DFT results

K2InBi2 (space group Pnma), temperature: 300 / Boltzmann equation in PET-MAD, on a structure that the potential relaxed and DFT didn't / ratio of coherences' conductivity κC to total lattice thermal conductivity at 300 K (Boltzmann equation, machine-learned force field): 25 % / Γ_4ph/Γ_total of heat-carrying modes (300 K, BTE, ML potential): 9 % / phonon mean-free-path at a normalised accumulated thermal conductivity of 0.5 at 300 K (Peierls–Boltzmann equation, ML interatomic potential): 14.7 nm / κ_lat (a axis, 300 K, MLIP-BTE): 0.26 W/m·K / lattice contribution to the thermal conductivity along b at 300 K (Boltzmann transport, ML interatomic potential): 0.29 W/m·K / lattice thermal conductivity along the c axis at 300 K (BTE, MLIP): 0.22 W/m·K
marcasite-type osmium diantimonide, temperature: 300 / Boltzmann equation in PET-MAD, on a structure that the potential relaxed and DFT didn't / ratio of coherences' conductivity κC to total lattice thermal conductivity at 300 K (Boltzmann equation, machine-learned force field): 0.0 % / Γ_4ph/Γ_total of heat-carrying modes (300 K, BTE, ML potential): 8 % / phonon mean-free-path at a normalised accumulated thermal conductivity of 0.5 at 300 K (Peierls–Boltzmann equation, ML interatomic potential): 69.1 nm
tetragonal KLi₂PS₄ (space group I4̄2m), temperature: 300 / Boltzmann equation in PET-MAD, on a structure that the potential relaxed and DFT didn't / ratio of coherences' conductivity κC to total lattice thermal conductivity at 300 K (Boltzmann equation, machine-learned force field): 7 % / Γ_4ph/Γ_total of heat-carrying modes (300 K, BTE, ML potential): 12 % / phonon mean-free-path at a normalised accumulated thermal conductivity of 0.5 at 300 K (Peierls–Boltzmann equation, ML interatomic potential): 19.6 nm
orthorhombic AlTaO₄ (aluminum tantalate) (space group Pbcn), temperature: 300 / Boltzmann equation in PET-MAD, on a structure that the potential relaxed and DFT didn't / ratio of coherences' conductivity κC to total lattice thermal conductivity at 300 K (Boltzmann equation, machine-learned force field): 6 % / Γ_4ph/Γ_total of heat-carrying modes (300 K, BTE, ML potential): 4 % / phonon mean-free-path at a normalised accumulated thermal conductivity of 0.5 at 300 K (Peierls–Boltzmann equation, ML interatomic potential): 38.4 nm / κ_lat (a axis, 300 K, MLIP-BTE): 13.47 W/m·K / lattice contribution to the thermal conductivity along b at 300 K (Boltzmann transport, ML interatomic potential): 7.32 W/m·K / lattice thermal conductivity along the c axis at 300 K (BTE, MLIP): 11.67 W/m·K; vs expt.: AlTaO4 (C2/m): thermal conductivity = 3.9 W/(m K) (polycrystal, 94.5% dense, 298 K, laser flash with DSC heat capacity)